Computed values

Calculations on monoclinic TaMoVCrC2 [Pm] (m/n superlattice, m = 2, n = 2) with r2SCAN+rVV10 yield an E_form of -0.3 eV/atom.

With DFT (PBEsol), we obtain for MnCoFe2 [P4/mmm] (4 + 4 superlattice) an E_form of 0.0 eV/atom.

Calculations on tetragonal HfFeIr2Co2Ga2 [P-4m2] with MACE-MPA-0 (machine-learned potential) yield an E_form of -0.4 eV/atom.

With mBEEF, we obtain for trigonal Sc2BiSb [P3m1] (m/n superlattice, m = 4, n = 4) (remark: doubtful: it includes the strain energy of another functional's geometry) an E_form of -0.9 eV/atom.

Calculations on scheelite-type CaMoO4 [I41/a] with DFT-LDA (remark: doubtful: it includes the strain energy of another functional's geometry) yield an E_form of -2.9 eV/atom. When it is measured, the formation enthalpy is -1541.4 kJ/mol (single crystal, 298 K).

Calculations on orthorhombic Sc2CoNiZn2 [Pmma] (m/n superlattice, m = 2, n = 2) with DFT (PBEsol) yield an E_form of -0.4 eV/atom.

Calculations on Hg2SnGeAs2P2 [C2] (1 + 1 superlattice) with DFT-LDA (remark: doubtful: it includes the strain energy of another functional's geometry) yield an E_form of 0.0 eV/atom.

Calculations on NbB2 [R-3m] with MACE-MPA-0 (machine-learned potential) yield an E_form of -0.7 eV/atom. Measurements on NbB2 (P6/mmm) find a formation enthalpy of -180 kJ/mol (give or take 0.016, one of five measurements, from −0.60 to −0.85 eV, at 298 K).

Calculations on Fe3CuBi4Te4 [Pm] with hybrid DFT (HSE06) (remark: not the ground state; doubtful: it includes the strain energy of another functional's geometry) yield an E_form of 0.0 eV/atom.

With DFT (PBEsol), we obtain for orthorhombic TiCo2CuGa2 [Amm2] an E_form of -0.3 eV/atom.

With MACE-MPA-0 (machine-learned potential), we obtain for hexagonal NbRuCo [P63/mmc] an E_form of -0.2 eV/atom.

With PET-MAD-S 1.6 (machine-learned potential), we obtain for orthorhombic MgCuAgSnTe4 [P222] (m/n superlattice, m = 1, n = 1) an E_form of -0.4 eV/atom.

Calculations on orthorhombic Ti3Al [Pmmn] with MACE-MPA-0 (machine-learned potential) yield an E_form of -0.3 eV/atom. Experimentally, Ti3Al (P63/mmc) has a formation enthalpy of -100 kJ/mol, or -0.26 eV/atom.

With DFT (PBEsol), we obtain for monoclinic HfZrAl3 [Cc] (m/n superlattice, m = 2, n = 2) an E_form of -0.5 eV/atom.

Calculations on Mn2FeGe [F-43m] with optB86b-vdW (remark: doubtful: it includes the strain energy of another functional's geometry) yield an E_form of -0.2 eV/atom.

With PET-OMat-S (machine-learned potential), we obtain for monoclinic TaMoIr4Co2 [Pm] (m/n superlattice, m = 1, n = 1) an E_form of -0.4 eV/atom.